First-principles data

1. AgAlS$_2$ (space group P3m1): DFT (PBEsol) (remark: without LO-TO splitting) highest phonon wavenumber at q = 0 (without LO–TO splitting) 445 1/cm
2. ScRh$_3$ (space group Pm$\bar{3}$m): hybrid DFT (HSE06) (remark: without LO-TO splitting) highest phonon wavenumber at q = 0 (without LO–TO splitting) 241 1/cm
3. YHfPdCu (space group F$\bar{4}$3m): hybrid DFT (HSE06) (remark: without LO-TO splitting) highest phonon wavenumber at q = 0 (without LO–TO splitting) 172 1/cm
4. RuIn$_3$ (space group P4$_2$/mnm), uniaxial strain ε = +0.8% along [110]: MACE-MPA-0 (machine-learned potential) (remark: without LO-TO splitting) highest phonon wavenumber at q = 0 (without LO–TO splitting) 224 1/cm
5. BiOI (space group C2/m): rVV10 (remark: without LO-TO splitting) highest phonon wavenumber at q = 0 (without LO–TO splitting) 471 1/cm
6. Ca$_2$Rh$_3$Pd (space group R$\bar{3}$m), cell parameters taken from Ca$_2$Rh$_3$Ni: DFT (r2SCAN) (remark: without LO-TO splitting) highest phonon wavenumber at q = 0 (without LO–TO splitting) 305 1/cm
7. GaAl$_5$SbAs$_5$ (space group P3m1): GFN1-xTB (tight binding) (remark: without LO-TO splitting) highest phonon wavenumber at q = 0 (without LO–TO splitting) 404 1/cm
8. SiSH$_2$ (space group Cm): rVV10 (remark: without LO-TO splitting) highest phonon wavenumber at q = 0 (without LO–TO splitting) 4266 1/cm
9. CaMgPd$_2$O$_6$ (space group Amm2): DFT (PBEsol) (remark: without LO-TO splitting) highest phonon wavenumber at q = 0 (without LO–TO splitting) 676 1/cm
10. SnGeO$_2$ (space group P4mm), -4.5% isotropic strain within the (001) plane: rVV10 (remark: without LO-TO splitting) highest phonon wavenumber at q = 0 (without LO–TO splitting) 523 1/cm
11. ZnV2O6 (space group Amm2): MACE-MPA-0 (machine-learned potential) (remark: without LO-TO splitting) highest phonon wavenumber at q = 0 (without LO–TO splitting) 1020 1/cm; vs measured: ZnV2O6 (C2/m): highest zone-centre phonon 914 cm⁻¹ (powder, Raman)
12. Ag$_2$Cu$_2$TiS$_4$ (space group I$\bar{4}$2m): PBE0 (remark: without LO-TO splitting) highest phonon wavenumber at q = 0 (without LO–TO splitting) 428 1/cm
13. AgGa$_3$ (space group P4/mmm): DFT (PBEsol) (remark: without LO-TO splitting) highest phonon wavenumber at q = 0 (without LO–TO splitting) 154 1/cm
14. Zr$_2$Ta$_2$SiGe (space group Imma): DFT (PBEsol) (remark: without LO-TO splitting) highest phonon wavenumber at q = 0 (without LO–TO splitting) 349 1/cm
15. PbSi$_3$CGe$_3$ (space group R3m): PET-OMat-S (machine-learned potential) (remark: without LO-TO splitting) highest phonon wavenumber at q = 0 (without LO–TO splitting) 707 1/cm
16. Zn2ZrO4 (space group Fd-3m): DFT (r2SCAN) (remark: without LO-TO splitting) highest phonon wavenumber at q = 0 (without LO–TO splitting) 753 1/cm
17. AlB2-type NbB$_2$, (10$\bar{1}$0)-plane biaxial strain: +1.6%, cell clamped out of plane: hybrid DFT (HSE06) (remark: without LO-TO splitting) highest phonon wavenumber at q = 0 (without LO–TO splitting) 815 1/cm
18. anatase TiO2 (space group I41/amd), +1.6% biaxial strain in the (001) plane: DFT (PBEsol) (remark: without LO-TO splitting) highest phonon wavenumber at q = 0 (without LO–TO splitting) 583 1/cm; vs measured: unstrained TiO2 (anatase, I41/amd): highest zone-centre phonon 639 cm⁻¹ (powder, Raman)
19. Cu2HgSiSeTe3 (space group Cm), -3.6% uniaxial strain along [100]: DFT (r2SCAN) (remark: without LO-TO splitting) highest phonon wavenumber at q = 0 (without LO–TO splitting) 376 1/cm
20. Cs$_2$K$_2$Cd$_4$AsP$_3$ (space group Cm), 2 GPa: DFT (PBEsol) (remark: without LO-TO splitting) highest phonon wavenumber at q = 0 (without LO–TO splitting) 315 1/cm
21. LiLaSn2O6 (space group R3): DFT (PBEsol) (remark: without LO-TO splitting) highest phonon wavenumber at q = 0 (without LO–TO splitting) 713 1/cm
22. zinc-blende GaSb: BLYP (remark: without LO-TO splitting) highest phonon wavenumber at q = 0 (without LO–TO splitting) 193 1/cm; vs measured: highest zone-centre phonon 226 cm⁻¹ (by Raman scattering, on a bulk sample)
23. LaLiSTe (space group R-3m), +1.5% biaxial strain in the (10-10) plane, other dimensions held: DFT (r2SCAN) (remark: without LO-TO splitting) highest phonon wavenumber at q = 0 (without LO–TO splitting) 298 1/cm
24. γ′-Ni$_3$Al: DFT-LDA (remark: without LO-TO splitting) highest phonon wavenumber at q = 0 (without LO–TO splitting) 354 1/cm